{"compound": "orthorhombic CaMnO3", "space_group": "#62", "method": "r2SCAN meta-GGA", "remark": "not the ground state", "maximum site-projected spin moment [Bohr magnetons]": 2.790, "energy relative to the P63/mmc phase [meV per atom]": -78.93, "measured": "ordered moment = 2.6 μB (for Mn)"}
{"compound": "cubic CsRbAgSbCl6", "space_group": "#216", "method": "DFT (PBEsol)", "electron effective mass m* [mₑ]": 0.35}
{"compound": "tetragonal Pb4CdSe5", "space_group": "#139", "method": "GFN1-xTB (tight binding)", "volume per atom [Å3/atom]": 26}
{"compound": "trigonal NbW2ReSe8", "space_group": "#156", "method": "PBE+D3(BJ)", "mean density of states in a window of roughly ±0.4 eV centred on EF [states/eV per atom]": 0.383, "spin polarization near the Fermi level [%]": 11.63, "maximum site-projected spin moment [Bohr magnetons]": 0.462}